Simulation summary

Task: estimate the HSE result for Pa2TcGa (Fm-3m).
Answer: calculated E_gap 0.00 eV

Task: estimate the r²SCAN result for Pt₂Au₂ZrO₅ (R3m).
Answer: calculated E_gap 0.00 eV

Task: estimate the HSE result for CuMn₂(PO₄)₃ (P1̄).
Answer: calculated E_gap 2.32 eV

Task: estimate the HSE06+D3 result for NdTiTe₃ (Cmcm) (remark: 4f levels left out).
Answer: calculated E_gap 0.60 eV

Task: estimate the r²SCAN+rVV10 result for CmPS₃ (P2₁/c).
Answer: calculated E_gap 1.88 eV

Task: estimate the r²SCAN+rVV10 result for Sc(C₂N₃)(CN₂) (Pmma).
Answer: calculated E_gap 2.72 eV

Task: estimate the HSE result for ZB InP.
Answer: calculated E_gap 1.42 eV
Experiment gives InP (F-43m) a band gap of 1.34 eV (zinc blende, 300 K).

Q: What does r²SCAN+U+rVV10 give for MnFe2O4 (P-3m1)?
A: The calculated E_gap is 0.95 eV.
As measured, MnFe2O4 (Fd-3m) has an optical gap of 1.5 eV (nanostructure, 6 nm, diffuse reflectance).

Q: What does HSE give for Be₁₉SiO₂N₁₀ (P6₃/mmc)?
A: The calculated E_gap is 1.88 eV.

Task: estimate the PBE0 result for SiCO₄ (I4̄).
Answer: calculated E_gap 9.93 eV

Q: What does GW (G₀W₀@r²SCAN) give for K₈SrCaW₄ReO₂₀(AsO₄) (P1) (start: r²SCAN)?
A: The calculated E_gap is 6.13 eV.

Task: estimate the HSE result for MgIr₂Zn₅ (Pmm2).
Answer: calculated E_gap 0.00 eV

Task: estimate the HSEsol result for Cs₃LiInSn₂Bi (P2₁2₁2₁).
Answer: calculated E_gap 1.33 eV

Q: What does r²SCAN give for ReN₂ (Pa3̄)?
A: The calculated E_gap is 0.06 eV.

Q: What does r²SCAN give for TaReIr (I4₁/amd)?
A: The calculated E_gap is 0.00 eV.

Q: What does HSE give for SrSiF₆ (R3̄)?
A: The calculated E_gap is 9.91 eV.